We ran r2SCAN+rVV10 on Li4YZnP3 (R3m) and found that its volume per atom is 15.8 A^3/atom.
We ran DFT-r2SCAN on ordered SnSe$_{0.2}$S$_{0.8}$ (Cmc2$_{1}$, no. 36) and found that its volume per atom is 26.4 A^3/atom.
We ran r2SCAN+rVV10 on BiCdMgSb$_{3}$ (P1, no. 1) and found that its volume per atom is 31.4 A^3/atom.
When Ni$_{3}$CoSi$_{8}$ (Pm$\bar{3}$m, no. 221) is calculated with DFT-r2SCAN, the volume per atom is 12.8 A^3/atom.
We ran DFT-r2SCAN on CoAl5(BO3)6 (P-3) and found that its volume per atom is 7.9 A^3/atom.
We ran DFT-r2SCAN on Ga$_{3}$Zn$_{4}$B$_{3}$O$_{13}$ (P$\bar{4}$3n, no. 218) and found that its volume per atom is 11.0 A^3/atom.
When Ca$_{4}$Sb$_{2}$S (I$\bar{4}$2d, no. 122) is calculated with r2SCAN+rVV10, the volume per atom is 27.9 A^3/atom.
When Sr2ScVO6 (Fm-3m) is calculated with r2SCAN+rVV10, the volume per atom is 12.1 A^3/atom.
We ran r2SCAN+rVV10 on rock-salt silver chloride (Fm$\bar{3}$m, no. 225) and found that its volume per atom is 20.8 A^3/atom. Experiment gives it a volume of 21.33 Å³/atom (diffraction).
When HgMg$_{2}$Te$_{3}$ (Cc, no. 9) is calculated with r2SCAN+rVV10, the volume per atom is 33.8 A^3/atom.
When Sc$_{2}$CS (R$\bar{3}$m, no. 166) is calculated with DFT-r2SCAN, the volume per atom is 15.3 A^3/atom.
When Ta2WMo3 (P-3m1) is calculated with DFT-r2SCAN, the volume per atom is 16.3 A^3/atom.